Calculated properties

## triclinic C4H5N3S (P-1, No. 2)
DFT (LDA) results
electron effective mass: 1.83 m_e

## monoclinic C6Cl4O2 (P21/c, No. 14), +4.5% biaxial (001) strain at constant perpendicular cell length
HSE06+D3 results
calculated band gap: 2.7 eV

## tetragonal MnFeS2 (P-4m2, No. 115), -1.5% biaxial (001) strain at constant perpendicular cell length
HSEsol results
remark: not the ground state; doubtful
magnetic moment: 0.2 μB/atom

## tetragonal RuCo2CuAl4 (I4/mmm, No. 139)
PET-OMat-S (machine-learned potential) results
bulk modulus: 165 GPa

## monoclinic MnFe4Ni3 (C2, No. 5)
PET-OMat-S (machine-learned potential) results
volume: 11 Å³/atom

## Np (P4/nmm), +3.6% biaxial strain in the (001) plane, other dimensions held
PBEsol+SOC results
calculated band gap: 0.0 eV
measured: unstrained Np (β, P4/nmm): band gap 0 eV (metallic, no gap)

## tetragonal Fe4IrGa5 (P4/mmm, No. 123)
PET-OMat-S (machine-learned potential) results
volume: 13 Å³/atom

## hexagonal Ni2Cu2InSn (P-6m2, No. 187)
DFT-r2SCAN results
formation energy: 0.0 eV/atom

## Si4CSn3 (Pmm2), +2% biaxial strain in the (001) plane
DFT-r2SCAN results
volume: 22 Å³/atom

## orthorhombic AgTeS2 (Pmn21, No. 31), +1% biaxial strain parallel to (010)
DFT-PBEsol results
volume: 23 Å³/atom

## hexagonal ScSeF (P63mc, No. 186)
PET-MAD-S 1.6 (machine-learned potential) results
elastic constant C44: 43.61 GPa
Poisson's ratio (Hill average): 0.260
longitudinal speed of sound in a polycrystal: 5.607 km/s
transverse speed of sound in a polycrystal: 3.193 km/s
elastic Debye temperature: 405.2 K

## chalcopyrite ZnSnAs2, +1.5% biaxial (001) strain at constant perpendicular cell length
DFT-HSE06 results
calculated smallest direct gap: 0.500 eV
energy relative to the unstrained cell: 4.566 meV/atom
mean in-plane stress, positive in tension: 1.931 GPa
measured: unstrained ZnSnAs2 (I-42d): band gap 0.7 eV

## hexagonal SnSSe (P63mc, No. 186)
HSE06@PBE results
calculated band gap: 1.4 eV
measured: SnSSe (alloy, P-3m1): band gap 1.59 eV (nanostructure, diffuse reflectance)

## PdNiSi (P4/nmm)
DFT-PBEsol results
bulk modulus: 209 GPa

## monoclinic In3PAsSb (Pm, No. 6), -3.6% axial strain along [100] at fixed cross-section
DFT-r2SCAN results
median energy of the optical transitions: 3.739 eV
energy relative to the unstrained cell: 11.61 meV/atom
uniaxial stress, positive in tension: -3.570 GPa

## 6H-ZnS (P63mc)
DFT-HSE06 results
volume: 20 Å³/atom
measured: ZnS (16-layer polytype, P63mc): volume 19.78 Å³/atom (diffraction)